{"compound": "ScInN2", "space_group": "P4/mmm", "system": "-1% uniaxial strain along [110]", "method": "PW91", "lowest zone-center optical phonon frequency (negative if imaginary) [1/cm]": 140.7}
{"compound": "Li2NiAlO4", "space_group": "C2/m", "method": "PBE", "total magnetic moment per atom [μ_B/atom]": 0.12}
{"compound": "hydrogen sulfide", "space_group": "P4_2nm", "method": "PBE0@PBE", "calculated minimum vertical band gap [eV]": 6.537}
{"compound": "HfTi2TaSi8", "space_group": "Pm", "method": "PET-OMAD-S (machine-learned potential)", "remark": "without LO-TO splitting", "highest Γ-point phonon frequency [1/cm]": 448}
{"compound": "Ba2YInSe5", "space_group": "Cmc2_1", "system": "under biaxial strain of +0.5% in the (001) plane", "method": "PBEsol", "electron effective mass [m0]": 0.20}
{"compound": "magnesium metastannate", "space_group": "R32", "method": "PBEsol", "hole conductivity effective mass (directional harmonic mean) [m0]": 2.073}
{"compound": "TiMoN2", "space_group": "Pmm2", "system": "(100) in-plane biaxial strain of +2%, no out-of-plane cell relaxation", "method": "PBEsol", "ΔE vs. the undeformed cell [meV/atom]": 18.14, "⟨σ_∥⟩ (tension positive) [GPa]": 14.76}
{"compound": "tricopper silicide", "space_group": "Fm-3m", "method": "PBEsol", "ρ_calc [g cm⁻³]": 7.808, "average nearest-neighbor distance [Å]": 2.472, "lattice parameter a [Å]": 5.709, "mean distance d_avg of the 8 nearest atoms from the Cu site [Å]": 2.472}
{"compound": "VMo4", "space_group": "Fmmm", "system": "-4.5% [100] uniaxial strain", "method": "PBE", "lattice parameter a [Å]": 2.991, "lattice parameter b [Å]": 4.506, "lattice parameter c [Å]": 22.20, "ρ_calc [g cm⁻³]": 9.652, "average nearest-neighbor distance [Å]": 2.648, "shortest center-to-vertex distance in the Mo coordination polyhedron [Å]": 2.611}
{"compound": "HfSnS4", "space_group": "Cmmm", "system": "under biaxial strain of +2% in the (001) plane", "method": "PBE", "volume [Å³/atom]": 24.0}
{"compound": "In5N2P2As", "space_group": "I-4m2", "method": "PET-OMAD-S (machine-learned potential)", "polycrystalline shear modulus in the Voigt-Reuss-Hill approximation [GPa]": 33.00, "polycrystalline Young's modulus (Hill) [GPa]": 87.27, "C11 [GPa]": 141.6, "C12 [GPa]": 40.45, "C13 [GPa]": 66.58, "C33 [GPa]": 106.6}
{"compound": "HgVF4", "space_group": "I4_1md", "method": "PBE+U", "lattice parameter a [Å]": 7.172, "lattice parameter c [Å]": 7.528}
{"compound": "nickel selenide", "space_group": "F-43m", "method": "LDA", "bulk modulus B [GPa]": 115}
{"compound": "Fe2CoNi", "space_group": "P4/mmm", "method": "LDA", "total magnetic moment per atom [μ_B/atom]": 1.34}
{"compound": "CdNiTiTe4", "system": "sheet, +1% biaxial strain in its plane", "method": "WC", "remark": "doubtful", "work function [eV]": 4.67}
{"compound": "RbAu3Se2", "space_group": "P-3m1", "method": "PBE", "polycrystalline shear modulus in the Voigt-Reuss-Hill approximation [GPa]": 3.31, "polycrystalline Young's modulus (Hill) [GPa]": 8.80, "C11 [GPa]": 14.19, "C12 [GPa]": 8.03, "C13 [GPa]": 6.64}
{"compound": "ordered K0.5Na0.5AlTe2", "space_group": "I422", "system": "+3% strain along [001], no Poisson relaxation", "method": "PBEsol", "ΔE vs. the undeformed cell [meV/atom]": 5.594, "applied uniaxial stress (σ > 0 for tension) [GPa]": 1.985}
{"compound": "Nb5C2N3", "space_group": "R-3m", "system": "under biaxial strain of +1.2% in the (0001) plane", "method": "SevenNet-l3i5 (machine-learned potential)", "volume [Å³/atom]": 11.3}
{"compound": "ordered Mg0.5Zn0.5O", "space_group": "Pm", "system": "shear strain of +0.75% between the [001] and [010] directions", "method": "PBEsol", "ΔE vs. the undeformed cell [meV/atom]": 0.076, "shear stress component [GPa]": 0.274}
{"compound": "WTi3Si2Ge2", "space_group": "Pm", "system": "(001) in-plane biaxial strain of -3.6%, no out-of-plane cell relaxation", "method": "PET-OMat-S (machine-learned potential)", "ΔE vs. the undeformed cell [meV/atom]": 41.00, "⟨σ_∥⟩ (tension positive) [GPa]": -12.86}
{"compound": "ordered HfSn0.5Ge0.5O4", "space_group": "Immm", "system": "+2.4% [100] uniaxial strain", "method": "PBEsol", "lattice parameter a [Å]": 6.392, "lattice parameter b [Å]": 6.585, "lattice parameter c [Å]": 6.666, "ρ_calc [g cm⁻³]": 8.005, "average nearest-neighbor distance [Å]": 1.978, "shortest center-to-vertex distance in the Hf coordination polyhedron [Å]": 2.055}
{"compound": "rhombohedral germanium selenide", "space_group": "R3m", "method": "HSE06@PBE", "remark": "doubtful: the step to a band edge, which was taken from another method's bands, may not hold here", "calculated minimum vertical band gap [eV]": 0.260, "experiment": "GeSe (Pnma): smallest direct gap = 1.15 eV (single crystal, room-temperature absorption)"}
{"compound": "CdPb2Te3", "space_group": "C2/m", "system": "on the lattice of CdHg2Te3", "method": "AM05", "remark": "doubtful", "D(E) averaged from about 0.2 eV below to about 0.2 eV above E_F [states/eV per atom]": 0.019}
{"compound": "ordered Ga0.625Al0.375Se0.75S0.25", "space_group": "P3m1", "method": "PBE+D3(BJ)", "ΔH_f [eV atom⁻¹]": -0.63}